{"formula": "Ag4NBr", "sg": "P-43m, #215", "xc": "DFT (PBEsol)", "C11 [GPa]": 51.20, "C12 [GPa]": 53.71, "C44 [GPa]": -3.02}
{"formula": "Sn2Cu3Co3", "sg": "R3m, #160", "xc": "PET-OMat-S (machine-learned potential)", "C11 [GPa]": 173.6, "C12 [GPa]": 121.5, "C13 [GPa]": 93.17, "C33 [GPa]": 206.0, "C44 [GPa]": 3.08}
{"formula": "SnPd2Ag", "sg": "F-43m, #216", "xc": "MACE-MPA-0 (machine-learned potential)", "C11 [GPa]": 98.43, "C12 [GPa]": 122.4, "C44 [GPa]": 57.20}
{"formula": "BiAgAuPd", "sg": "R-3m, #166", "xc": "MACE-MPA-0 (machine-learned potential)", "C11 [GPa]": 110.6, "C12 [GPa]": 81.48, "C13 [GPa]": 70.71, "C33 [GPa]": 108.8, "C44 [GPa]": 6.40}
{"formula": "B2 cobalt monosilicide", "case": "on the lattice of CoAl", "xc": "DFT-LDA", "C11 [GPa]": 188.8, "C12 [GPa]": 165.8, "C44 [GPa]": 50.63, "polycrystalline Poisson's ratio ν (Hill average)": 0.423}
{"formula": "divanadium carbide", "sg": "Fd-3m, #227", "xc": "PET-OMat-S (machine-learned potential)", "remark": "doubtful: the cell is unstable against strain in DFT", "C11 [GPa]": 158.0, "C12 [GPa]": 193.5, "C44 [GPa]": 89.46}
{"formula": "omega-phase niobium metal", "xc": "GFN1-xTB (tight binding)", "C11 [GPa]": 88.81, "C12 [GPa]": 96.39, "C13 [GPa]": 49.40, "C33 [GPa]": 256.9, "C44 [GPa]": -16.96}
{"formula": "LiAuCuAl", "sg": "F-43m", "xc": "PET-OMat-S (machine-learned potential)", "C11 [GPa]": 95.20, "C12 [GPa]": 95.78, "C44 [GPa]": 65.40}
{"formula": "NiRu", "sg": "Pm-3m, #221", "xc": "DFT (PBE)", "remark": "doubtful: the cell is unstable against strain in DFT", "C11 [GPa]": 219.1, "C12 [GPa]": 266.9, "C44 [GPa]": 189.2}
{"formula": "ScInO3", "sg": "P3m1, #156", "xc": "SevenNet-0 (machine-learned potential)", "C11 [GPa]": 226.2, "C12 [GPa]": 139.6, "C13 [GPa]": 70.69, "C33 [GPa]": 162.6, "C44 [GPa]": 46.26}
{"formula": "TaGe", "sg": "Fm-3m, #225", "case": "on the lattice of HfGe", "xc": "SevenNet-0 (machine-learned potential)", "C11 [GPa]": 170.4, "C12 [GPa]": 5.13, "C44 [GPa]": -2.64}
{"formula": "SnAl2PbO6", "sg": "P4/mmm, #123", "xc": "PET-OMat-S (machine-learned potential)", "C11 [GPa]": 213.7, "C12 [GPa]": 166.9, "C13 [GPa]": 110.7, "C33 [GPa]": 281.0, "C44 [GPa]": -6.32}
{"formula": "NbP", "sg": "Fm-3m", "xc": "PET-MAD-S 1.6 (machine-learned potential)", "C11 [GPa]": 338.9, "C12 [GPa]": 64.08, "C44 [GPa]": -20.23}
{"formula": "zinc-blende lead(II) selenide", "xc": "DFT (PBE)", "remark": "doubtful: the cell is unstable against strain in DFT", "C11 [GPa]": 33.16, "C12 [GPa]": 29.91, "C44 [GPa]": -5.79}
{"formula": "K3HI2", "sg": "P4/mmm, #123", "xc": "PBE+D3(BJ)", "C11 [GPa]": 20.54, "C12 [GPa]": 10.97, "C13 [GPa]": 0.36, "C33 [GPa]": 15.17, "C44 [GPa]": -4.74}
{"formula": "Nb3Si", "sg": "Pm-3m, #221", "xc": "DFT-LDA", "remark": "doubtful: the cell is unstable against strain in DFT", "C11 [GPa]": 131.5, "C12 [GPa]": 235.1, "C44 [GPa]": 82.03}
{"formula": "Na7AgO4", "sg": "R-3m, #166", "xc": "DFT (PBEsol)", "C11 [GPa]": 49.14, "C12 [GPa]": 29.97, "C13 [GPa]": 25.38, "C33 [GPa]": 46.91, "C44 [GPa]": 1.37}
{"formula": "GaBAsSb", "sg": "P3m1, #156", "xc": "AM05", "remark": "doubtful: the cell is unstable against strain in DFT", "C11 [GPa]": 127.2, "C12 [GPa]": 55.61, "C13 [GPa]": 39.16, "C33 [GPa]": 70.90, "C44 [GPa]": -17.74}
{"formula": "NiCu2Ag", "sg": "F-43m, #216", "xc": "EAM (force field)", "C11 [GPa]": 144.8, "C12 [GPa]": 145.6, "C44 [GPa]": 72.78}
{"formula": "cuprous selenide", "sg": "Pn-3m, #224", "xc": "DFT (PBEsol)", "C11 [GPa]": 61.96, "C12 [GPa]": 61.40, "C44 [GPa]": -1.67}
{"formula": "TiSiCSn", "sg": "P3m1", "xc": "PET-OMat-S (machine-learned potential)", "C11 [GPa]": 106.9, "C12 [GPa]": 48.38, "C13 [GPa]": 61.51, "C33 [GPa]": 239.9, "C44 [GPa]": -83.84}
{"formula": "silver(I) sulfide", "sg": "Pn-3m, #224", "xc": "CHGNet 0.3.0 (machine-learned potential)", "C11 [GPa]": 37.41, "C12 [GPa]": 43.14, "C44 [GPa]": -2.64}
{"formula": "bcc aluminum", "xc": "r2SCAN+rVV10", "remark": "doubtful: the cell is unstable against strain in DFT", "C11 [GPa]": 58.84, "C12 [GPa]": 97.47, "C44 [GPa]": 57.66}
{"formula": "rock-salt zinc(II) oxide", "xc": "r2SCAN meta-GGA", "remark": "doubtful", "C11 [GPa]": 253.2, "polycrystalline Poisson's ratio ν (Hill average)": 0.333, "longitudinal sound velocity v_l (polycrystalline) [km/s]": 6.391, "experiment": "ZnO (P63mc): longitudinal speed of sound = 5.96 km/s (Voigt-Reuss-Hill average of measured elastic constants); ZnO (wurtzite, P63mc): Poisson's ratio = 0.353 (single crystal, 298 K, Hill average from single-crystal constants, ultrasonic pulse)"}
{"formula": "InZnNiP", "sg": "P3m1, #156", "xc": "SevenNet-0 (machine-learned potential)", "C11 [GPa]": 87.57, "C12 [GPa]": 54.22, "C13 [GPa]": 45.06, "C33 [GPa]": 64.45, "C44 [GPa]": -613.4}
{"formula": "Al2InGaO6", "sg": "P-6m2", "xc": "SevenNet-0 (machine-learned potential)", "C11 [GPa]": 234.3, "C12 [GPa]": 251.7, "C13 [GPa]": 91.75, "C33 [GPa]": 259.7, "C44 [GPa]": 67.52}
{"formula": "Ta3Si5", "sg": "P4/mmm, #123", "xc": "PET-OMat-S (machine-learned potential)", "C11 [GPa]": 79.76, "C12 [GPa]": 254.6, "C13 [GPa]": 128.3, "C33 [GPa]": 236.9, "C44 [GPa]": 49.81}
{"formula": "PbInSi", "sg": "P63/mmc, #194", "xc": "MACE-MPA-0 (machine-learned potential)", "C11 [GPa]": 49.33, "C12 [GPa]": 53.46, "C13 [GPa]": 32.99, "C33 [GPa]": 67.60, "C44 [GPa]": 6.65}
{"formula": "HgNaB2C2", "sg": "P-3m1, #164", "xc": "rVV10", "remark": "doubtful: the cell is unstable against strain in DFT", "C11 [GPa]": 394.8, "C12 [GPa]": 141.4, "C13 [GPa]": 8.16, "C33 [GPa]": 89.96, "C44 [GPa]": -18.51}
{"formula": "HfV2CN2", "sg": "I4/mmm, #139", "xc": "PET-OMat-S (machine-learned potential)", "C11 [GPa]": 431.4, "C12 [GPa]": 172.0, "C13 [GPa]": 137.8, "C33 [GPa]": 557.3, "C44 [GPa]": -148.1}
{"formula": "K2BaS2", "sg": "P-3m1, #164", "case": "on the lattice of BaAg2S2", "xc": "PET-OMAD-S+D3(BJ) (machine-learned potential)", "C11 [GPa]": 107.0, "C12 [GPa]": 118.2, "C13 [GPa]": 112.2, "C33 [GPa]": 102.0, "C44 [GPa]": 24.84}
{"formula": "Ga4P2AsSb", "sg": "R3m, #160", "xc": "DFT (PBEsol)", "remark": "doubtful: the cell is unstable against strain in DFT", "C11 [GPa]": 74.37, "C12 [GPa]": 94.97, "C13 [GPa]": 33.99, "C33 [GPa]": 142.4, "C44 [GPa]": 35.72}